Calculations on Na2Te (sodium telluride) (Fm-3m) with HSE06+D3 yield a lattice parameter along the a axis of 7.071 Å. In experiments on it, a = 7.31 Å (fluorite, X-ray diffraction).
Calculations on zinc-blende ZnSe (on the r2SCAN+rVV10 structure) with r²SCAN (remark: of the electrons alone, at long wavelengths) yield an index of refraction of 2.53 and a double refraction of 0.000. Experimentally, it has a refractive index of 2.42 (mid-infrared).
Calculations on FeI2 (ferrous iodide) (P-3m1) with PBE+U yield a spin moment per Fe atom of 3.60 μB. Experiment gives it an ordered moment of 3.7 μB (CdI2 type, for Fe).
Calculations on monoclinic thallium gallium diselenide with r²SCAN yield a binding energy per atom relative to free atoms of 3.19 eV/atom.
Calculations on AgPd(IO3)3 (P-1) with r²SCAN0 yield a formation energy of -0.2 eV/atom.
With revPBE+D3, we obtain for B2 ScAg (Pm-3m) a lattice parameter along the a axis of 3.363 Å. As measured, it has a = 3.412 Å (CsCl type, 298 K).
Calculations on GdAlO3 perovskite (Pnma) with LAK yield a bulk modulus B0 of 200 GPa. Experiment gives it a bulk modulus of 203 GPa.
Calculations on scheelite-type strontium tungstate with optB86b-vdW (remark: without LO-TO splitting) yield a maximum zone-center phonon frequency (no LO-TO splitting) of 910 cm⁻¹. Experiment gives SrWO4 (I41/a) a highest zone-centre phonon of 921 cm⁻¹ (room-temperature Raman scattering).
Calculations on Ba2V4Te3O18 (C2/c) with r²SCAN+D3 yield a formation energy of -2.3 eV/atom.
With HSE06, we obtain for CsCl-type LuIr a volume per atom of 19 Å^3/atom. Measurements on LuIr (Pm-3m) find a volume of 18.46 Å³/atom (diffraction).
Calculations on zircon-type yttrium arsenate (on the r2SCAN structure) with HSE06 with spin-orbit coupling yield a computed minimum vertical gap between the valence and conduction bands of 6.11 eV.
With rev-vdW-DF2, we obtain for orthorhombic chrome carbide a formation energy of -0.2 eV/atom. Measurements on it find a formation enthalpy of -85.4 kJ/mol, or -0.177 eV/atom (298 K).
Calculations on La3S4 (I-43d) with r²SCAN+D4 yield an aggregate shear modulus of 29.6 GPa, an aggregate Young's modulus of 79.1 GPa, an aggregate Poisson's ratio of 0.338, an elastic tensor component C11 of 119 GPa, an elastic tensor component C12 of 63.0 GPa and an elastic tensor component C13 of 63.0 GPa.
With revPBE, we obtain for KVO3 (potassium metavanadate) (Pbcm) a volume per atom of 18 Å^3/atom. When it is measured, the volume is 15.87 Å³/atom (diffraction).
Calculations on wurtzite ZnO (P63mc) with vdW-DF2 yield a lattice parameter along the a axis of 3.336 Å and a unit cell dimension c of 5.405 Å. Experimentally, it has a = 3.249, c = 5.207 Å (wurtzite, 300 K).
Calculations on VMoO5 (vanadyl molybdate) (P4/n) with vdW-DF-cx yield a spin moment per V atom of 0.48 μB. In the lab, it shows an ordered moment of 0.41 μB (for V, 2 K, neutron powder diffraction).
With r²SCANh, we obtain for BaTi4O9 (barium tetratitanate) (Pmmn) a lattice parameter along the a axis of 3.776 Å, a lattice constant b of 14.535 Å and a unit cell dimension c of 6.303 Å. Measurements on BaTi4O9 (Pmmn) find a = 3.794, b = 14.527, c = 6.293 Å (on the paper's own axes).
Calculations on Co3Sn2S2 (R-3m) with r²SCAN+D3 yield a spin moment per Co atom of 0.43 μB. When Co3Sn2S2 (R-3m) is measured, the ordered moment is 0.28 μB (for Co, roughly, at 8 K, by neutron diffraction, on co-aligned single crystals).
With AM05, we obtain for cubic magnesium germanide an aggregate shear modulus of 44.2 GPa, an aggregate Young's modulus of 103 GPa, an aggregate Poisson's ratio of 0.169, an elastic tensor component C11 of 112 GPa, an elastic tensor component C12 of 22.0 GPa and an elastic tensor component C13 of 22.0 GPa. In the lab, Mg2Ge (Fm-3m) shows a shear modulus of 46.9 GPa (single crystal, isotropic average of measured single-crystal elastic constants), a C11 of 117.9 GPa and a C12 of 23 GPa (sound velocities).
With rVV10, we obtain for L21 Mn2VGa a magnetic moment per atom of 0.5 Bohr magnetons per atom. In the lab, Mn2VGa (Fm-3m) shows a saturation moment per atom of 0.47 μB (L21, at 4.2 or 5 K).
With LDA, we obtain for scheelite yttrium lithium fluoride an aggregate shear modulus of 33.6 GPa, an aggregate Young's modulus of 90.4 GPa, an aggregate Poisson's ratio of 0.344, an elastic tensor component C11 of 135 GPa, an elastic tensor component C12 of 65.7 GPa and an elastic tensor component C13 of 74.6 GPa. As measured, it has a shear modulus of 35 GPa (Voigt average of ultrasonic elastic constants), a Young's modulus of 75.8 GPa (tetragonal), a Poisson's ratio of 0.33 (tetragonal), a C11 of 121 GPa (tetragonal, single crystal, 298 K), a C12 of 60.9 GPa (tetragonal, single crystal, 298 K) and a C13 of 52.6 GPa (tetragonal, single crystal, 298 K).
With revPBE, we obtain for LiNO3 (lithium nitrate) (R-3c) a lattice parameter along the a axis of 4.852 Å and a unit cell dimension c of 16.060 Å. Experimentally, it has a = 4.68, c = 15.23 Å (G0_1 type).
Calculations on Hg3AsS4Br (P6_3mc) with r²SCAN yield a binding energy per atom relative to free atoms of 2.20 eV/atom.
Calculations on rock-salt strontium sulphide with optB88-vdW (remark: without LO-TO splitting) yield a maximum zone-center phonon frequency (no LO-TO splitting) of 186 cm⁻¹. When SrS (Fm-3m) is measured, the zone-centre TO phonon is 194 cm⁻¹ (NaCl type).
Calculations on BaGa2Ge2O8 (P2_1/c) with revPBE+D3 yield an electronic dielectric constant of 3.09.
Calculations on claudetite (arsenic(III) oxide) (P2_1/c) with PBE+D3 yield a lattice parameter along the a axis of 4.543 Å, a lattice constant b of 12.858 Å, a unit cell dimension c of 6.763 Å and a beta of 127.09 degrees. In the lab, it shows a = 4.546, b = 13.001 Å (X-ray diffraction, on the paper's own axes).
Calculations on half-Heusler titanium cobalt antimonide (F-43m) with rev-vdW-DF2 yield a bulk modulus B0 of 148 GPa.
With G0W0 from r²SCAN, we obtain for Rh2O3 (rhodium sesquioxide) (R-3c) (on the r2SCAN structure) a computed energy band gap of 1.6 eV. As measured, it has a band gap of 1.4 eV (I).
Calculations on CrF2 (chromium difluoride) (P2_1/c) with OFR2 (remark: in its own antiferromagnetic order) yield a magnetic moment per atom of 0.0 Bohr magnetons per atom.
With CAM-B3LYP, we obtain for RbBa2P5O15 (Pc) (on the r2SCAN structure) a computed minimum vertical gap between the valence and conduction bands of 10.31 eV.
With optB86b-vdW, we obtain for layered LiCoO2 (R-3m) (remark: without LO-TO splitting) a maximum zone-center phonon frequency (no LO-TO splitting) of 580 cm⁻¹. Experimentally, LiCoO2 (R-3m) has a highest zone-centre phonon of 594 cm⁻¹ (powder, Raman mapping).
With vdW-DF-cx, we obtain for chalcopyrite cadmium germanium arsenide a longitudinal elastic wave velocity of 4.16 km s⁻¹, a transverse sound velocity of 2.23 km s⁻¹ and a Debye characteristic temperature of 251 K. In experiments on it, the longitudinal speed of sound is 3.78 km/s and the Debye temperature is 241 K (chalcopyrite, calorimetric, 0 K value, low-temperature specific heat).